GGA-PBE run on ErNi2Ge2 in I4/mmm finished: atomic volume = 16.1 Å³/atom
r²SCAN run on Ta3B4C in R-3m finished: atomic volume = 9.6 Å³/atom
r²SCAN run on BeB2Te4 in I-4, no spin finished: atomic volume = 22.6 Å³/atom
r²SCANh run on Ba2Sr2Nb2O9 in P-3m1 finished: atomic volume = 15.3 Å³/atom
HSEsol run on BaGa2SnSe6 in P1 finished: atomic volume = 27.4 Å³/atom
r²SCAN+rVV10 run on Cs2Be2O3 in Fmm2 finished: atomic volume = 20.0 Å³/atom
r²SCAN+rVV10 run on TiCuGeAs in P4/nmm finished: atomic volume = 15.0 Å³/atom
r²SCAN+rVV10 run on Mn2Sb2Te5 in P-3m1 finished: atomic volume = 31.9 Å³/atom
r²SCAN+rVV10 run on Li2PtBr5 in P-1 finished: atomic volume = 24.5 Å³/atom
r²SCAN run on Sr4Mn4O11 in Amm2 finished: atomic volume = 12.4 Å³/atom
r²SCAN run on MnClF2 in P4/mmm finished: atomic volume = 17.2 Å³/atom
r²SCAN run on CuRhSe4 in P21/c finished: atomic volume = 18.8 Å³/atom
r²SCAN run on Rb4Pb2Ti3O7 in P-1 finished: atomic volume = 23.6 Å³/atom
r²SCAN run on SrCuSb in P63/mmc finished: atomic volume = 26.1 Å³/atom
r²SCAN+rVV10 run on InSeI in R3m finished: atomic volume = 34.1 Å³/atom [lab value: InSeI (I41/a): volume = 36.45 Å³/atom (diffraction)]
r²SCAN run on NbFeB in I41/amd finished: atomic volume = 11.6 Å³/atom [lab value: NbFeB (P-62m): volume = 11.22 Å³/atom (diffraction)]
GGA-PBE run on BaNb7O9 in P4/mmm finished: atomic volume = 13.1 Å³/atom [lab value: volume = 12.86 Å³/atom (diffraction)]
GGA-PBE run on Ba2CrNbO6 in Fm-3m finished: atomic volume = 13.2 Å³/atom
GGA-PBE run on Ba3Cr4Mn2As6 in I4/mmm finished: atomic volume = 21.9 Å³/atom
HSE06 run on LiI in Im-3 finished: atomic volume = 89.4 Å³/atom [lab value: LiI (Fm-3m): volume = 27.00 Å³/atom (diffraction)]
GGA-PBE run on L12 Mn3Ge in Pm-3m finished: atomic volume = 12.7 Å³/atom
r²SCAN run on TiMn in Pm-3m finished: atomic volume = 13.9 Å³/atom
HSE06 run on KTaB2O6 in Cc finished: atomic volume = 13.7 Å³/atom
HSEsol run on KHgCl3 in Pm-3m finished: atomic volume = 28.3 Å³/atom
r²SCAN run on K2Pt2In in C2/m finished: atomic volume = 27.0 Å³/atom
r²SCAN run on FeB2 in Pnma finished: atomic volume = 7.1 Å³/atom [lab value: FeB2 (P6/mmm): volume = 8.12 Å³/atom (diffraction)]
r²SCAN run on NaGeB3 in Cmcm finished: atomic volume = 12.5 Å³/atom
r²SCAN+rVV10 run on Na2BaBi2O5 in P1 finished: atomic volume = 16.9 Å³/atom
r²SCAN run on sulvanite Cu3NbSe4 in P-43m finished: atomic volume = 22.7 Å³/atom
r²SCAN run on PmMg14SnBi9 in P-1 finished: atomic volume = 30.9 Å³/atom
r²SCAN+rVV10 run on Mn(OH)3·H2O in Pc finished: atomic volume = 7.0 Å³/atom
r²SCAN+U run on CsFeO2 in Ima2 finished: atomic volume = 18.6 Å³/atom